DFT results

Formula, Space group, Case, Method, Remark, Result, observed
GaCoRuTa, F-43m, "+2% (111) biaxial strain, out-of-plane dimension fixed", DFT (PBEsol), -, mean density of states in a window of roughly ±0.2 eV centred on EF 0.505 states/eV per atom; average band velocity magnitude at EF 2.778 10⁵ m/s; spin polarisation near the Fermi level 64.33 %; largest atomic spin magnetic moment 0.832 μ_B; magnetocrystalline anisotropy per atom (positive favours an easy axis over an easy plane) 0.010 meV atom⁻¹; MAE density (easy axis if positive) 0.118 MJ/m³, -
Sn2Si2SbPAs2, C2, -, r2SCAN meta-GGA, -, mean density of states in a window of roughly ±0.2 eV centred on EF 0.133 states/eV per atom, -
CrNb2Ta2N5, P-6m2, -, LAK, -, mean density of states in a window of roughly ±0.2 eV centred on EF 0.218 states/eV per atom; spin polarisation near the Fermi level 32.13 %; largest atomic spin magnetic moment 1.468 μ_B, -
Pd4Si, P4/nmm, -, DFT (PBEsol), -, mean density of states in a window of roughly ±0.2 eV centred on EF 0.393 states/eV per atom, -
Cu3ScO6, Cmmm, -, TPSS, -, mean density of states in a window of roughly ±0.2 eV centred on EF 0.659 states/eV per atom, -
Li7Cu, Fmmm, on the lattice of Au7Cu, HSE12, -, mean density of states in a window of roughly ±0.2 eV centred on EF 0.366 states/eV per atom, -
PdTa3, Cmmm, -, HSE06 hybrid DFT, -, mean density of states in a window of roughly ±0.2 eV centred on EF 0.795 states/eV per atom; average band velocity magnitude at EF 4.574 10⁵ m/s; shear modulus (VRH average) 46.68 GPa; Hill-averaged Young's modulus 130.3 GPa; Voigt-Reuss-Hill Poisson ratio ν_VRH 0.396; vL (polycrystal) 4.148 km/s, -
Ti2VSi2C5, P3m1, -, DFT (PBEsol), -, mean density of states in a window of roughly ±0.2 eV centred on EF 0.520 states/eV per atom; largest atomic spin magnetic moment 0.036 μ_B; spin polarisation near the Fermi level 10.75 %, -
InPt5Ge, P4/mmm, -0.75% isotropic strain within the (001) plane, r²SCAN+SOC, -, mean density of states in a window of roughly ±0.2 eV centred on EF 0.426 states/eV per atom, -
Co4N, Pm-3m, -2% uniaxial strain along [001], HSE06 hybrid DFT, -, mean density of states in a window of roughly ±0.2 eV centred on EF 0.072 states/eV per atom; spin polarisation near the Fermi level 36.02 %; largest atomic spin magnetic moment 2.183 μ_B, "Co4N (Pm-3m): ordered moment 1.75 μB (film, for Co, 17 K, polarised neutron reflectivity at 0.5 T)"
MoTa7, P4/mmm, +1% isotropic strain within the (001) plane, optPBE-vdW, -, mean density of states in a window of roughly ±0.2 eV centred on EF 1.300 states/eV per atom; mean in-plane stress (negative in compression) 2.238 GPa, -
TiZrHfSe6, Cm, constrained to the HfZrTiS6 lattice, r²SCAN+D3(BJ), -, mean density of states in a window of roughly ±0.2 eV centred on EF 0.128 states/eV per atom, -
Fe6AlSi, R-3m, -, r2SCAN meta-GGA, -, mean density of states in a window of roughly ±0.2 eV centred on EF 0.852 states/eV per atom; spin polarisation near the Fermi level -55.18 %; largest atomic spin magnetic moment 2.579 μ_B, -
Al6MnGe2, P-62m, -, r²SCAN+rVV10, -, mean density of states in a window of roughly ±0.2 eV centred on EF 0.285 states/eV per atom, -
AuRuMn2Sb2, P-4m2, -, DFT (PBEsol), -, mean density of states in a window of roughly ±0.2 eV centred on EF 0.504 states/eV per atom; spin polarisation near the Fermi level 56.86 %; largest atomic spin magnetic moment 3.582 μ_B, -
Ni4PtRh5, P3m1, -3.6% [0001] uniaxial strain, HSE12, "doubtful: the cells may be in different spin or electronic states, so their differences needn't come from the stated change", mean density of states in a window of roughly ±0.2 eV centred on EF 0.338 states/eV per atom; spin polarisation near the Fermi level 8.90 %; largest atomic spin magnetic moment 1.278 μ_B, -